Computed values

Calculations on diamond cubic Si [Fd-3m] with HSE yield a formation energy per atom of 0.0 eV per atom. Calculations on ZrTiNi2 [Amm2] with r²SCAN yield a shear modulus of 31 GPa and an elastic modulus (E) of 86 GPa. With r²SCAN+rVV10, we obtain for the (11-21) surface of MgHg4Te5 [P3m1] a surface energy per unit area of 0.3 J m⁻². Calculations on the (110) surface of dittmarite-type KMnPO₄·H₂O with r²SCAN+U yield a surface energy per unit area of 0.5 J m⁻². With r²SCAN+rVV10, we obtain for Ga₇AlBi₈ [#216] a K0 of 45 GPa. Calculations on HfTiN₂ [#123] with r²SCAN yield a shear modulus of 181 GPa and an elastic modulus (E) of 448 GPa. Calculations on Gd₇Pt₂Te₂ [#44] with r²SCAN+rVV10 yield a K0 of 66 GPa. With HSE06, as a correction to r²SCAN+rVV10, we obtain for the (210) surface of SiSe [#62] (remark: about 0.4 eV less on a face of like energy) a HSE06 ionisation potential (IP) of 5.11 eV and an electron affinity χ of the lowest-energy surface calculated with HSE06 of 4.69 eV. Calculations on the (10-2) surface of Ge3SbTe6 [P21/m] with r²SCAN+rVV10 yield a surface energy per unit area of 0.2 J m⁻². Calculations on Zn₃As₂ [#137] with r²SCAN+rVV10 yield a ρ_calc of 5.76 g/cc, a signed distance to the hull of all other phases (positive above) of -43 meV/atom and a cohesion energy of 2.43 eV per atom. In the lab, it shows a density of 5.578 g/cm³ (D5_9, tetragonal). With HSE, we obtain for BaLu₂ZnO₅ [#62] a computed E_gap of 4.7 eV. With r²SCAN+rVV10, we obtain for ThIr₃Si₂ [#191] a V/N of 16 Å^3/atom. Calculations on the (101) surface of SrV₂O₅ [#59] with r²SCAN yield an ionization potential of 3.9 eV. Calculations on the (010) surface of CrB-type NbB with r²SCAN+rVV10 yield a surface energy per unit area of 3.8 J m⁻². Calculations on the (001) surface of ZrMo₂O₈ [#12] with r²SCAN+D4 yield a surface energy per unit area of 0.2 J m⁻². With r²SCAN, we obtain for Bi4Ru6O19 [P1] a ρ_calc of 8.00 g/cc, a signed distance to the hull of all other phases (positive above) of 77 meV/atom and a cohesion energy of 4.62 eV per atom. Calculations on Cd₄BeSe₅ [#82] with DD-r²SCANH with spin-orbit coupling yield a computed E_gap of 2.2 eV. Calculations on a neutral Tl vacancy in Ho5Tl4 [P63/mcm] with r²SCAN (remark: 4f moments left out) yield a net magnetic moment of the vacancy supercell relative to the pristine supercell of -0.23 Bohr magnetons. Calculations on the (110) surface of MgTaRh2 [P4/mmm] with r²SCAN yield a WF of 4.4 eV. Calculations on AlSbTe [#62] with r²SCAN+rVV10 yield a magnetization M of 0.0 μB per atom. Calculations on Ni₂Te [#164] with DFT-LDA yield a shear modulus of 17 GPa and an elastic modulus (E) of 48 GPa. With r²SCAN, we obtain for Co₁₄Pd [#136] a formation energy of the most stable exchange antisite pair of -0.80 eV. With r²SCAN+rVV10, we obtain for the (001) surface of BaSm₂Se₄ [#62] a surface energy per unit area of 0.7 J m⁻². With r²SCAN, we obtain for a neutral S monovacancy in AgHg₂AlS₄ [#121] (S-rich growth conditions) an E_form of 1.9 eV. With r²SCAN, we obtain for the (001) surface of Sr₂ZrO₄ [#55] a surface energy per unit area of 1.1 J m⁻². With r²SCAN, of the electrons alone, at long wavelengths, we obtain for BiScO₃ [#161] a refractive index of 2.331 and a birefringence Δn of 0.070. With r²SCAN+rVV10, we obtain for RbBa₂Sb₅ [#36] a formation energy per atom of -0.8 eV per atom. With HSE, we obtain for Ba₃SrNb₂O₉ [#194] a computed lowest direct bandgap of 4.97 eV. Calculations on spinel MgSc₂Se₄ with r²SCAN+rVV10 yield a smallest vertical gap to the next band up among states near the conduction band edge of 0.19 eV, a lightest principal electron mass of 0.57 m_e, a largest principal value of the conduction-band effective mass tensor of 0.57 m_e, an energy separation between the CBM and the opposite-spin conduction band edge of 0.00 eV, an interband spacing to the next-higher band at the electron band edge of 0.21 eV and a minimum VB1–VB2 splitting over states near the VBM of 0.00 eV. With r²SCAN, we obtain for L12 Fe₃Pt a V/N of 13 Å^3/atom. Experimentally, it has a volume of 14.49 Å³/atom (diffraction). Calculations on CaPr₂Te₄ [#122] with the study of doping limits (r²SCAN+rVV10, against HSE06's band edges) yield an n-type doping limit (E_CBM − EF) of -0.12 eV and a p-type dopability limit above the valence band edge of 0.96 eV. With r²SCAN, we obtain for Ti₂₄Ge₈C₁₆O [#187] (NM calculation) a V/N of 12 Å^3/atom.